compound; system; functional; result; observed
L11 CoPt; -; PBE; "electronic DOS in a window of about ±0.2 eV centered on the Fermi energy 1.086 states/eV per atom; mean Fermi velocity ⟨vF⟩ 3.856 10⁵ m/s; near-EF spin polarization -65.72 %; largest local magnetic moment (spin contribution) 1.952 μ_B"; CoPt (P4/mmm): ordered moment = 1.7 μB (for Co, on a powder)
HfSnO₄; thin (010)-oriented layer, approximately 7 Å in thickness, {100}-oriented with respect to the parent tetragonal axes; PBEsol; "lattice constant a 5.770 Å; length of lattice vector b 5.788 Å; mean nearest-neighbour (NN) spacing 1.999 Å; distance between the outermost atomic planes 6.791 Å"; -